Calculated properties

PET-MAD-S 1.6 (machine-learned potential) gives α-titanium (No. 194) a volume of 17.4 Å³/atom. Experiment gives it a volume of 17.66 Å³/atom (diffraction).

SevenNet-0 (machine-learned potential) gives AlIn (P4/mmm) a volume of 22.3 Å³/atom.

PBEsol gives zinc silicate (Zn2SiO4) (No. 122) a volume of 11.4 Å³/atom. In experiments on Zn2SiO4 (R-3), the volume is 12.42 Å³/atom (diffraction).

optB88-vdW predicts that tellurium (Te) (No. 221) has a volume of 33.6 Å³/atom. Experimentally, Te (P3121) has a volume of 33.94 Å³/atom (diffraction).

PBE predicts that ilmenite-type lithium tantalate has a volume of 11.5 Å³/atom. In the lab, LiTaO3 (R3c) shows a volume of 10.56 Å³/atom (diffraction).

PBEsol gives ordered Sc0.5Ga0.5N (No. 123) a volume of 10.5 Å³/atom.

SevenNet-0 (machine-learned potential) predicts that TaMoN (No. 129) has a volume of 12.6 Å³/atom. Experiment gives it a volume of 12.34 Å³/atom (diffraction).

PBE+D3(BJ) gives MoSeTe (No. 186) a volume of 21.8 Å³/atom.